We ran r2SCAN+rVV10 on Y4As3S (I4/mmm) and found that its volume is 23.6 Å³ per atom.
Measurements on CaAs3 (P-1) find a volume of 22.86 Å³/atom (diffraction). We ran r2SCAN meta-GGA on CaAs3 (P-1) and found that its volume is 23.4 Å³ per atom.
We ran r2SCAN meta-GGA on Y2Zr3Si4 (P21/c) and found that its volume is 20.2 Å³ per atom.
We ran r2SCAN meta-GGA on HgCd2O3 (R-3m) and found that its volume is 15.1 Å³ per atom.
When ZnMnCl4 (R-3m) is calculated with r2SCAN+U+rVV10, the volume is 21.8 Å³ per atom.
We ran DFT-LDA on Y4SnTe3 (Cmmm) and found that its volume is 27.7 Å³ per atom.
When KIn5S8 (Cm) is calculated with r2SCAN+rVV10, the volume is 23.5 Å³ per atom.
In experiments on In2Ge2O7 (C2/m), the volume is 12.54 Å³/atom (diffraction). When monoclinic indium digermanate is calculated with r2SCANh, the volume is 12.9 Å³ per atom.
When Al2GeTe (I-42d) is calculated with HSE06+D3, the volume is 25.7 Å³ per atom.
When Sr4GeN4 (P-1) (spin-unpolarized) is calculated with r2SCAN+rVV10, the volume is 17.8 Å³ per atom.
We ran r2SCAN meta-GGA on Co3H (P63/mmc) and found that its volume is 8.4 Å³ per atom.
Experiment gives V6C5 (P3112) a volume of 9.79 Å³/atom (diffraction). We ran r2SCAN meta-GGA on V6C5 (P3112) and found that its volume is 9.7 Å³ per atom.
We ran r2SCAN meta-GGA on Fe3Pt4Cu (P4/mmm) and found that its volume is 13.8 Å³ per atom.
We ran r2SCAN meta-GGA on cubic perovskite CsCaF3 (Pm-3m) and found that its volume is 18.4 Å³ per atom.
We ran r2SCAN meta-GGA on Ti4N3 (Pm-3m) and found that its volume is 10.7 Å³ per atom.
When MnGaO3F (Imma) is calculated with r2SCAN+U+rVV10, the volume is 9.7 Å³ per atom.
We ran r2SCAN+rVV10 on InSbSe (C2/m) and found that its volume is 30.4 Å³ per atom.
We ran r2SCAN+rVV10 on CsZnP (P63/mmc) and found that its volume is 27.7 Å³ per atom.
We ran r2SCAN+rVV10 on MgCdZn2S4 (I-4) and found that its volume is 21.4 Å³ per atom.
We ran r2SCAN meta-GGA on HgPt2S3 (P-3m1) and found that its volume is 19.4 Å³ per atom.
When ZrTa2C (P4/nmm) is calculated with r2SCAN meta-GGA, the volume is 15.9 Å³ per atom.
We ran r2SCAN+rVV10 on C6O2N4F6 (P21/c) and found that its volume is 11.6 Å³ per atom.
We ran r2SCAN meta-GGA on La4Cu2F (I4/mmm) and found that its volume is 26.4 Å³ per atom.
We ran r2SCAN meta-GGA on Li8As2Te (R-3m) and found that its volume is 17.8 Å³ per atom.
When Zr4SnSi3 (P21/m) is calculated with r2SCAN meta-GGA, the volume is 19.0 Å³ per atom.
We ran r2SCAN meta-GGA on Y2MgAg3 (P-3m1) and found that its volume is 22.1 Å³ per atom.
When Y6CN2 (C2/m) is calculated with r2SCAN meta-GGA, the volume is 21.6 Å³ per atom.
When CaOsSi2 (P21/m) is calculated with r2SCAN meta-GGA, the volume is 18.2 Å³ per atom.
When Lu3AlO6 (R-3) is calculated with r2SCAN meta-GGA, the volume is 12.5 Å³ per atom.
Experimentally, MnRh (Pm-3m) has a volume of 14.10 Å³/atom (diffraction). We ran r2SCAN meta-GGA on B2 MnRh and found that its volume is 14.0 Å³ per atom.
When Tl2Ba3O6 (I4/mmm) is calculated with r2SCAN meta-GGA, the volume is 18.4 Å³ per atom.
We ran r2SCAN meta-GGA on Zr4SiC3 (Cmcm) and found that its volume is 14.3 Å³ per atom.